Simulation summary

- sidorenkite (Na3MnCPO7): MACE-MPA-0 (machine-learned potential) volume per atom 12.6 Å³/atom [expt.: volume = 12.04 Å³/atom (diffraction)]